Calculations on GaEr3S6 (No. 36) with HSE06 hybrid DFT (remark: 4f levels left out) yield a theoretical least direct gap of 3.10 eV and a theoretical band gap with spin-orbit coupling of 3.07 eV. Experiment gives it a band gap of 3.08 eV (powder, optical absorption edge). Calculations on CrZrAs2 (No. 186) with Meep, on r²SCAN yield a wire-grid extinction ratio at 365 nm of 32.0 dB and a wire-grid transmittance at 365 nm of 65 %. Calculations on Ti3Mn2Rh (P4/mmm) with r2SCAN meta-GGA yield a largest atomic moment of 1.09 μB, a magnetisation of 0.09 T and a size of the spin polarisation at Fermi level of 64 %. With r²SCAN+U with the gap of HSE06, with independent particles, we obtain for Mo2CaO4 (No. 227) a film's extinction coefficient k at 248 nm of 0.33 and a film's refractive index n at 248 nm of 2.38.